Computed values

Experiment gives ZrZn2 (Fd-3m) a volume of 16.86 Å³/atom (diffraction). Calculations on C15 ZrZn2 with MACE-MPA-0 (machine-learned potential) yield a mean atomic volume of 16.7 Å3/atom.
With PBEsol, we obtain for monoclinic V2Au (space group #12) ((100) in-plane biaxial strain of +1%) a mean atomic volume of 14.4 Å3/atom.
With r²SCAN, we obtain for rhombohedral ZnFeCr3AlSe8 (space group #160) (remark: not the ground state) a mean atomic volume of 20.9 Å3/atom.
With SevenNet-0 (machine-learned potential), we obtain for tetragonal CaIr2In2 (space group #139) (+1% [001] uniaxial strain) a mean atomic volume of 22.2 Å3/atom.